First-principles data

Within DFT-LDA, a neutral Cu vacancy (12-fold site) in Cu2Si (space group P-62m) (27-atom cell, Si-rich) (remark: doubtful: it includes the strain energy of another functional's geometry) is found to have a defect formation energy of 0.38 eV.
wolframite-type MoMgO4 was studied in M05, where its calculated widest gap near the Fermi level equals 4.879 eV and its calculated gap between filled and empty levels equals 4.879 eV. In the lab, MoMgO4 (C2/m) shows a band gap of 4.97 eV (single crystal, optical absorption edge).
Within r²SCAN, Hf-site Mn (Mn_Hf) in ordered HfGa0.5Al1.5 (space group R-3m, no. 166) (site fraction 1/8) is found to have a lattice constant a of 5.236 Å, a lattice constant c of 12.69 Å, a mean distance from the doped site to its 16 nearest neighbours of 3.090 Å and a change in volume per atom of -0.868 %.
S-site P (P_S) (site 2 of 2) in SeS (space group P212121, no. 19) (site fraction 1/16) was studied in r2SCAN+D3(BJ)-ATM (remark: doubtful: it includes the strain energy of another functional's geometry), where its substitution energy equals 0.78 eV.
half-Heusler BiPdYb (110) (4.7 Å thick film) was studied in HSE, where its density of states within about 0.2 eV of the Fermi level equals 0.714 states/eV per atom.
Fe8Si (101) (space group I4/mmm, no. 139) (12.5 Å thick film) was studied in GGA-PBEsol, where its surface energy equals 3.40 J/m².
Within r²SCAN, Hg2CdMgS4 (space group P-4m2, no. 115) is found to have a volume of 25.0 Å³ per atom.
Within rVV10, gamma-PdCl2 is found to have a calculated smallest direct gap of 0.803 eV.